Simulation summary

1. In4AlGaAs4Sb2 (space group P3m1), -1.6% [1-100] uniaxial strain: GGA-PBEsol calculated E_gap 0.00 eV
2. CaHfAl5Sb5 (space group Cm), +0.5% biaxial strain in the (010) plane: GGA-PBEsol first-shell Sb bond distance (max.) 3.647 Å, out-of-plane strain normal to (010) -0.466 %
3. MnP-type PdSi (space group Pnma): PET-OMat-S (machine-learned potential) V/N 15.1 Å³/atom [measured: volume 14.65 Å³/atom (diffraction)]
4. In4GaP4As (space group Imm2): MACE-MPA-0 (machine-learned potential) bulk modulus K 66 GPa
5. Cd2AlIn3O8 (space group R-3m), (0001) in-plane biaxial strain of +1.2%: LDA electron effective mass m* 0.16 m0
6. CdHgZn2S4 (space group P3m1), pressurized to 8 GPa: PBE+D3(BJ) directionally averaged hole effective mass (harmonic mean) 0.368 m0
7. MgSnZn2O4 (space group C2/m), at 12 GPa: SevenNet-0 (machine-learned potential) V/N 10.7 Å³/atom
8. RuCuAl6 (space group P-6m2), at 2.5 GPa: GGA-PBEsol (remark: doubtful) density of states within about 0.2 eV of the Fermi energy 0.372 states/eV per atom
9. ordered Ge0.25Si0.75O2 (space group Immm), (001) in-plane biaxial strain of +1.5%: GGA-PBEsol first-shell Si bond distance (max.) 1.860 Å, out-of-plane strain normal to (001) -0.435 %
10. Lu3Pt2CoBi3 (space group Imm2): GGA-PBE V/N 24.1 Å³/atom
11. In3Al2BN6 (space group P31m), +0.5% [0001] uniaxial strain: GGA-PBE ΔE vs. the undeformed cell 0.283 meV/atom, uniaxial stress σ (positive in tension) 1.593 GPa
12. WZ indium(III) phosphide: Vashishta (force field) isotropic shear modulus μ (Hill approximation) 31.86 GPa, Young's modulus E in the Hill approximation 82.63 GPa, total energy per atom referenced to the zinc-blende (B3) structure 3.97 meV/atom, VRH Poisson's ratio 0.297, HV (empirical estimate) 4.811 GPa, polycrystalline longitudinal sound velocity 4.851 km s⁻¹ [measured: InP (F-43m): Knoop hardness 5.4 GPa; InP (zincblende, F-43m): shear modulus 36.5 GPa (isotropic polycrystal average), Young's modulus 93.8 GPa (isotropic polycrystal average), Poisson's ratio 0.369 (single crystal, 300 K, stress and transverse strain within {111} plane, from measured elastic constants, ultrasonic wave velocities), longitudinal speed of sound 5.13 km/s (300 K)]